Task: estimate the r²SCAN result for InAl3N4 (space group R3m).
Answer: lattice constant a 3.190 Å, lattice constant c 31.68 Å, density 4.492 g/cm³ and mean distance to the nearest neighbour 1.907 Å

Measurements on unstrained W (β (A15, Cr3Si type), Pm-3n) find a density of 19.1 g/cm³ (pycnometric).
Task: estimate the r²SCAN result for β-W (-1% [110] uniaxial strain).
Answer: density 18.91 g/cm³, mean distance to the nearest neighbour 2.596 Å, shortest distance from W to its first shell of neighbours 2.524 Å, longest distance from W to its first shell of neighbours 3.109 Å and mean transverse strain 0.330 %

Q: What does HSE06 give for Au4Ba2InSi3 (space group P-4m2) (remark: without LO-TO splitting)?
A: The top optical phonon is 274 cm⁻¹.

Task: estimate the r²SCAN result for Cr3CoAl4 (space group P4/mmm).
Answer: volume 13.3 Å³ per atom

Q: What does HSE06 give for Ag3Cr (space group Pm-3m)?
A: The density of states within about 0.2 eV of the Fermi level is 0.231 states/eV per atom, the spin polarisation near the Fermi level is -32.38 % and the largest spin moment on one atom is 4.073 μB.

Task: estimate the PBEsol result for GeSc6Se4Sn (space group C2/m) (keeping the Sc6SnGeS4 lattice).
Answer: calculated band gap 0.00 eV

In experiments on MnSe (P63mc), the volume is 24.70 Å³/atom (diffraction).
Q: What does PBEsol give for γ-MnSe (remark: not the ground state)?
A: The volume is 24.9 Å³ per atom.

Q: What does r²SCAN give for La2P3Pd4 (space group I-4m2)?
A: The volume is 18.9 Å³ per atom.

Q: What does HSE06 give for Be2Hg3S5 (space group R3m)?
A: The calculated band gap is 1.13 eV.

Task: estimate the HISS result for GeSeU (space group I4/mmm) (+1% [001] uniaxial strain).
Answer: net moment 0.81 μB per atom

Q: What does MACE-MPA-0 (machine-learned potential) give for In3Ga3PAs5 (space group R3) (+0.5% uniaxial strain along [0001])?
A: The energy relative to the unstrained cell is 0.214 meV/atom and the uniaxial stress, positive in tension is 0.523 GPa.

Q: What does SOGGA11 give for O4PdRe (space group P21/c) (remark: doubtful: it includes the strain energy of another functional's geometry)?
A: The energy of formation is -0.60 eV per atom.

Q: What does r²SCAN give for Ge2Si2C (space group Imm2)?
A: The volume is 17.0 Å³ per atom.

Q: What does r²SCAN+D3(BJ) give for Cu2GeO6Sn (space group Pmm2) ((001) biaxial strain, ε = -1.5%)?
A: The density of states within about 0.2 eV of the Fermi level is 0.470 states/eV per atom, the energy relative to the unstrained cell is 3.902 meV/atom and the mean in-plane stress, positive in tension is -3.199 GPa.

Q: What does PBEsol give for AuBiPb (space group F-43m)?
A: The density of states within about 0.2 eV of the Fermi level is 0.390 states/eV per atom.

Q: What does PBEsol+DMFT give for Ta4RuAu (space group P4/mmm)?
A: The calculated band gap is 0.00 eV.

Q: What does r²SCAN give for BaHg2P2Sr (space group P-3m1)?
A: The volume is 27.3 Å³ per atom.

Q: What does HISS give for C4H6N4O3S2 (space group P-1) (pressurized to 2 GPa) (remark: doubtful)?
A: The hole mass (harmonic mean over directions) is 6.465 m_e.

Q: What does RPA@r²SCAN give for MgIn (space group C2/m)?
A: The energy of formation is -0.07 eV per atom.

Task: estimate the v2-sregTM result for Ca4GeNi4Si3 (space group R3) (keeping the Ca4Pt4Si3Ge lattice).
Answer: density of states within about 0.4 eV of the Fermi level 0.435 states/eV per atom

Task: estimate the TASK result for MgNOSc (space group Pbcm) (pressurized to 1.5 GPa).
Answer: calculated band gap 2.36 eV

Q: What does r²SCAN give for Cu3IrIn8 (space group Pm-3m) (at 1.5 GPa) (remark: doubtful)?
A: The density of states within about 0.4 eV of the Fermi level is 0.395 states/eV per atom.

Q: What does PBEsol give for CdMgNSc (space group P2/m)?
A: The volume is 17.6 Å³ per atom.

Q: What does LDA give for Cd2HgMg2Te5 (space group Cm) ((001) biaxial strain, ε = +1%)?
A: The hole mass (harmonic mean over directions) is 0.228 m_e.

Task: estimate the optB88-vdW result for B6Bi (space group R-3m).
Answer: energy of formation 0.20 eV per atom

Task: estimate the HSE06 result for AgFe2Ga3 (space group P4/mmm) ((110)-layered antiferromagnetic order).
Answer: calculated band gap 0.00 eV

Task: estimate the HSE06@PBE result for AgInTeS (space group I212121) (+1% uniaxial strain along [100]).
Answer: calculated band gap 1.06 eV

Task: estimate the vdW-DF-cx result for AlLa2O6Sc (space group R-3).
Answer: energy of formation -3.78 eV per atom

Q: What does PBEsol give for Mo3Nb (space group P21/m)?
A: The volume is 16.2 Å³ per atom.

Task: estimate the GW (G0W0@PBEsol) result for InYAl2N4 (space group P3m1) (+1.5% biaxial strain in the (0001) plane).
Answer: calculated band gap 2.24 eV

Q: What does PET-OMat-S (machine-learned potential) give for Cu5Ge (space group R32) (+1.5% [11-20] uniaxial strain, lateral dimensions fixed)?
A: The energy relative to the unstrained cell is 1.356 meV/atom and the uniaxial stress, positive in tension is 2.275 GPa.

Task: estimate the LDA result for H2N2SnTi (space group P4mm).
Answer: density of states within about 0.2 eV of the Fermi level 0.277 states/eV per atom